{"formula": "ordered Al0.5Ga0.5N", "sg": "P4/mmm, #123", "xc": "SevenNet-l3i5 (machine-learned potential)", "Voigt–Reuss–Hill shear modulus [GPa]": 122.0, "modulus of elasticity (Hill average) [GPa]": 314.2, "stiffness matrix element C11 [GPa]": 485.6, "stiffness matrix element C12 [GPa]": 58.98, "stiffness matrix element C13 [GPa]": 205.6, "stiffness matrix element C33 [GPa]": 311.9}
{"formula": "zinc-blende cadmium telluride", "case": "+1% uniaxial strain along [111]", "xc": "GGA-PBE", "computed band gap [eV]": 0.55, "measured": "unstrained CdTe (sphalerite, F-43m): band gap = 1.5 eV (at Γ)"}
{"formula": "molybdenum disulfide", "case": "2D form, +1.5% uniaxial strain in its plane, at right angles to a shortest lattice vector, other dimensions held", "xc": "non-SCC DFTB+LJ (tight binding)", "ΔE vs. the undeformed cell [meV/atom]": 3.376, "2D uniaxial stress σ (positive in tension) [N/m]": 2.308}
{"formula": "bcc tantalum", "case": "+1.12% shear strain between [110] and [001]", "xc": "AM05", "computed band gap [eV]": 0.00, "measured": "unstrained Ta (Im-3m): band gap = 0 eV (a metal, no gap)"}
{"formula": "B20 cobalt monogermanide", "case": "at 15 GPa", "xc": "GGA-PBE", "cell volume per atom [Å^3/atom]": 11.5}
{"formula": "rock-salt HfN", "sg": "Fm-3m", "xc": "PET-OMAD-S (machine-learned potential)", "E_f [eV atom⁻¹]": -1.94, "measured": "formation enthalpy = -88.2 kcal/mol (B1, 298 K)"}
{"formula": "V3PdZn8", "sg": "P4/mmm, #123", "xc": "MACE-MPA-0 (machine-learned potential)", "remark": "not the ground state", "cell volume per atom [Å^3/atom]": 14.3}
{"formula": "ordered Zr0.5Ti0.5S2", "sg": "P-4m2, #115", "xc": "GFN1-xTB (tight binding)", "cell volume per atom [Å^3/atom]": 18.6}
{"formula": "CoAgAl", "sg": "P3m1", "xc": "EAM (force field)", "stiffness matrix element C44 [GPa]": 41.14, "Hill-averaged Poisson ratio": 0.343, "polycrystalline longitudinal elastic wave velocity vl [km s⁻¹]": 5.209, "transverse acoustic velocity vT in polycrystalline form [km s⁻¹]": 2.544, "Debye temperature (elastic) [K]": 345.5}
{"formula": "Y3GaO6", "sg": "R3, #146", "xc": "HSE06@PBE", "computed band gap [eV]": 5.98, "measured": "Y3GaO6 (Cmc21): band gap = 5.49 eV (powder, UV-visible absorption)"}
{"formula": "MoSnO4", "sg": "Pmn21, #31", "xc": "GGA-PBEsol", "cell volume per atom [Å^3/atom]": 11.8}
{"formula": "CdMnS2", "sg": "Cm, #8", "case": "+1.2% uniaxial strain along [100]", "xc": "DFT-LDA", "largest local spin magnetic moment μ_spin [Bohr magnetons]": 4.416, "ΔE vs. the undeformed cell [meV/atom]": 0.497, "applied uniaxial stress (σ > 0 for tension) [GPa]": 0.629}
{"formula": "LiSi2N3", "sg": "Cmc21, #36", "case": "+3.38% shear strain between [100] and [001]", "xc": "PBEsol+D3", "computed min. direct gap [eV]": 5.579}
{"formula": "ordered Sn0.25Si0.75O2", "sg": "P2/m, #10", "xc": "GLLB-SC", "computed min. direct gap [eV]": 5.509}
{"formula": "TiSnTaS6", "case": "2D form, +2.4% biaxial strain in its plane", "xc": "GGA-PBEsol", "DOS near EF (about ±0.2 eV) [states/eV per atom]": 0.196, "ΔE vs. the undeformed cell [meV/atom]": 10.21, "mean in-plane stress (σxx + σyy)/2 (negative in compression) [N/m]": 1.882}
{"formula": "ordered W0.5Mo0.5O3", "sg": "Pmm2, #25", "case": "+2.4% biaxial strain in the (001) plane, other dimensions held", "xc": "HSE06@PBE", "computed band gap [eV]": 1.73}